First-principles data

Calculations on WRu2Ga (space group Fm-3m) with GGA-PBEsol yield a density of electronic states g(E) within roughly 0.2 eV on either side of the Fermi level of 1.278 states/eV per atom, a mean Fermi velocity ⟨vF⟩ of 2.246 10⁵ m/s, a direction-averaged Drude plasma frequency of 3.905 eV and a bulk resistivity × MFP, directional mean of 8.473 10⁻¹⁶ Ω m².
Calculations on MgZnHg2S4 (space group Cm) with HSE yield a computed band-gap energy of 1.57 eV.
Calculations on intermetallic MoAu6Al (space group P4/mmm) with EAM (force field) (remark: not the ground state) yield a GH of 24.91 GPa, an E_VRH of 70.59 GPa, an elastic stiffness c11 of 159.2 GPa, an elastic stiffness c12 of 128.1 GPa, an elastic stiffness c13 of 135.5 GPa and an elastic stiffness c33 of 161.2 GPa.
With r²SCAN, we obtain for BaZnSbH (space group P3m1) a density of 5.735 g/cc, a nearest-neighbor distance averaged over all atoms of 2.196 angstrom, a length of lattice vector a of 4.561 angstrom, a lattice constant c of 5.231 angstrom and a mean distance d_avg of the 3 nearest atoms from the Sb site of 2.702 angstrom.
With optB86b-vdW, we obtain for copper gallium germanide (CuGaGe) (space group P4/nmm) a V/N of 16.7 Å3/atom.
Calculations on intermetallic Sc2TiPt3 (space group Immm) with r²SCAN yield a minimum optical phonon frequency ω_min at the Γ point (imaginary modes negative) of 65.45 cm⁻¹.
With HSE, we obtain for tantalum silicide (Ta5Si) (space group R-3m) a density of electronic states g(E) within roughly 0.2 eV on either side of the Fermi level of 0.424 states/eV per atom.
With r²SCAN, we obtain for barium silver phosphide (BaAgP) (space group P6_3/mmc) a computed direct gap Eg,dir of 0.787 eV.
With GGA-PBEsol, we obtain for cubic BaMoO3 (biaxial ε∥ = +3.6%, (001) plane) (remark: without LO-TO splitting) an ω_max(Γ) of 607 cm⁻¹.
Calculations on intermetallic PdAg (space group P-6m2) with GGA-PBEsol yield an enthalpy of formation of -0.05 eV atom⁻¹.
Calculations on Mg2Hg2Se3Te (space group P3m1) (biaxial ε∥ = +1%, (0001) plane) with GGA-PBEsol yield a minimum optical phonon frequency ω_min at the Γ point (imaginary modes negative) of 20.07 cm⁻¹.
With HSE, we obtain for strontium beryllium phosphide (SrBe2P2) (space group P-3m1) a computed direct gap Eg,dir of 1.800 eV.
Calculations on Mg3TiRh4 (space group P4/mmm) with PET-OMat-S (machine-learned potential) yield an elastic stiffness c44 of 67.50 GPa, a νH of 0.291, a longitudinal wave velocity of the polycrystalline aggregate of 5.441 km/s, an isotropic aggregate VS of 2.953 km/s and a Debye temperature from elastic constants of 397.9 K.
With PET-OMAD-S (machine-learned potential), we obtain for CdHgTe2 (space group I-42d) a V/N of 34.4 Å3/atom.
Calculations on Sr2PbS3 (space group P-3m1) with PET-MAD-S 1.6 (machine-learned potential) yield a bulk modulus B0 of 53 GPa.
Calculations on zirconium molybdenum carbide (ZrMo2C2) (space group Immm) with PBEsol+DMFT yield a largest lasting magnetic moment of any d shell in the paramagnetic regime of 0.104 Bohr magnetons, an instantaneous d-shell moment (maximum over sites) of 1.737 Bohr magnetons and a quasi-particle mass in units of the bare band mass of 1.088.
Calculations on body-centered tetragonal In (ε_[001] = +1%, uniaxial) with GGA-PBEsol yield a ρab (phonon-limited, 300 K) of 7.716 micro-ohm cm, a phonon-limited electrical resistivity ρc at room temperature of 7.519 micro-ohm cm, an electron-phonon interaction constant lambda of 0.897 and an electron mean free path at room temperature of 9.967 nm. Experiment gives unstrained In (I4/mmm) a resistivity of 8.33 μΩ cm (in the basal plane, 298 K). Experiment gives unstrained In (fct, I4/mmm) an electron–phonon coupling constant of 0.834 (tunnelling spectroscopy). Experiment gives unstrained In (tetragonal, I4/mmm) a resistivity of 8 μΩ cm (single crystal, along c, 298 K).
With MACE-MPA-0 (machine-learned potential), we obtain for CeAgO (space group P4/nmm) (remark: without LO-TO splitting) an ω_max(Γ) of 378 cm⁻¹.
With MS-B86bl, we obtain for intermetallic Pd7Pb (space group I4/mmm) a computed band-gap energy of 0.00 eV.
Calculations on lead telluride (PbTe2) (space group Pnnm) with r²SCAN yield a V/N of 39.4 Å3/atom.
With GGA-PBEsol, we obtain for intermetallic Ti3Mo3RhCu (space group R3) (remark: without LO-TO splitting) an ω_max(Γ) of 332 cm⁻¹.
With SevenNet-l3i5 (machine-learned potential), we obtain for vanadium oxide (V2O) (space group P-3m1) (remark: doubtful: it relaxed to a cell whose proportions differ from the given one's by over 8%) a minimum optical phonon frequency ω_min at the Γ point (imaginary modes negative) of 245.2 cm⁻¹.
Calculations on AuSbTe (space group C2/c) with r²SCAN yield a lattice constant c of 12.56 angstrom, a density of 8.690 g/cc, a nearest-neighbor distance averaged over all atoms of 2.715 angstrom and a cell angle beta (conventional cell) of 105.9 deg. Measurements on AuSbTe (C2/c) find a = 11.956, b = 4.483, c = 12.341 Å (295 K, powder X-ray diffraction, on the paper's own axes).
With r²SCAN, we obtain for intermetallic Mg3ZnCd (space group Imm2) (1 GPa) a minimum optical phonon frequency ω_min at the Γ point (imaginary modes negative) of 38.92 cm⁻¹.